Simulation summary

According to PBEsol, ordered GaP$_{0.5}$As$_{0.5}$ (#156) (-3% biaxial strain parallel to (10$\bar{1}$0)) has a volume of 20.4 Å3/atom. At the WC level, ordered In$_{0.75}$Al$_{0.25}$P (#215) (-1.2% biaxial strain parallel to (001)) shows a calculated minimum direct band gap of 1.210 eV. When In0.75Al0.25P (alloy, P63mc) is measured, the band gap is 2.05 eV (nanostructure, 300 K, cathodoluminescence). At the HSE03 level, HfGeSi$_{2}$O$_{8}$ (#119) shows a calculated minimum direct band gap of 2.672 eV. At the PBE level, Hf$_{2}$SnSiO$_{8}$ (#119) shows a formation energy per atom of -2.75 eV per atom.